Simulation summary

We ran r²SCAN on wurtzite BP (P6$_3$mc) (+3% strain applied along the [11$\bar{2}$0] axis) (remark: without LO-TO splitting) and found that its maximum zone-center phonon frequency (no LO-TO splitting) is 806 cm^-1. In experiments on unstrained BP (zinc blende, F-43m), the highest zone-centre phonon is 794 cm⁻¹ (300 K, Raman scattering).
We ran GGA-PBEsol on NiZnGa (P4$_2$/mmc) (remark: without LO-TO splitting) and found that its maximum zone-center phonon frequency (no LO-TO splitting) is 288 cm^-1.
When TaRuCo (P6$_3$/mmc) (+3% strain applied along the [0001] axis) is calculated with HSE (remark: without LO-TO splitting), the maximum zone-center phonon frequency (no LO-TO splitting) is 272 cm^-1.
When CaY$_2$SnO$_6$ (R3) (+4.5% (10$\bar{1}$0) biaxial strain, out-of-plane dimension fixed) is calculated with r²SCAN (remark: without LO-TO splitting), the maximum zone-center phonon frequency (no LO-TO splitting) is 543 cm^-1.
When TiRhPt (Imm2) is calculated with HSE (remark: without LO-TO splitting), the maximum zone-center phonon frequency (no LO-TO splitting) is 238 cm^-1.
When ordered Sn$_{0.5}$Si$_{2.5}$P$_4$ (Pm) is calculated with PET-MAD-S 1.6 (machine-learned potential) (remark: without LO-TO splitting), the maximum zone-center phonon frequency (no LO-TO splitting) is 562 cm^-1.
We ran AM05 on ZnPt$_2$In (Pmm2) ((010)-plane biaxial strain: +1%) (remark: without LO-TO splitting) and found that its maximum zone-center phonon frequency (no LO-TO splitting) is 201 cm^-1.
When CaFe$_2$As$_2$ (P$\bar{3}$m1) is calculated with PET-OMat-S (machine-learned potential) (remark: not the ground state; without LO-TO splitting), the maximum zone-center phonon frequency (no LO-TO splitting) is 277 cm^-1.
We ran HISS on MgAg2SiS4 (I-4) (remark: without LO-TO splitting) and found that its maximum zone-center phonon frequency (no LO-TO splitting) is 524 cm^-1.
We ran r²SCAN on Ag$_6$Zn (C2/m) (remark: without LO-TO splitting) and found that its maximum zone-center phonon frequency (no LO-TO splitting) is 159 cm^-1.
When K$_2$Ca$_2$AsP (P$\bar{4}$m2) is calculated with PET-OMat-S (machine-learned potential) (remark: without LO-TO splitting), the maximum zone-center phonon frequency (no LO-TO splitting) is 200 cm^-1.
We ran rVV10 on SnFBr (C2/m) (under 8 GPa pressure) (remark: without LO-TO splitting) and found that its maximum zone-center phonon frequency (no LO-TO splitting) is 278 cm^-1.